When In4As3N in P-43m is calculated with MACE-MPA-0 (machine-learned potential), the theoretical Vickers hardness (H_v, empirical model) is 2.738 GPa, the longitudinal wave velocity of the polycrystalline aggregate is 3.844 km s⁻¹, the transverse elastic wave velocity in the polycrystal is 1.783 km s⁻¹ and the Debye temperature Θ_D from the average sound velocity is 203.4 K.
We ran PW91 on YSc2F9 in Cmmm and found that its computed smallest direct gap is 6.340 eV.
When hexagonal close-packed rhenium is calculated with DFT-PBEsol, the lattice parameter a is 2.751 Å, the unit-cell edge length c is 4.442 Å, the crystallographic density D_x is 21.24 g cm⁻³ and the mean NN distance is 2.730 Å. As measured, it has a = 2.761, c = 4.458 Å (hcp, 293 K) and a density of 21100 kg/m³ (300 K).
We ran DFT-PBEsol on niobium monoarsenide (NbAs) in I41md and found that its crystallographic density D_x is 8.107 g cm⁻³, its mean NN distance is 2.605 Å, its lattice parameter a is 3.445 Å, its unit-cell edge length c is 11.59 Å and its ⟨d_NN⟩ (As site, 6-fold coordination) is 2.610 Å. In the lab, NbAs (I41md) shows a density of 7.93 g/cm³ (tetragonal) and a = 3.449, c = 11.665 Å.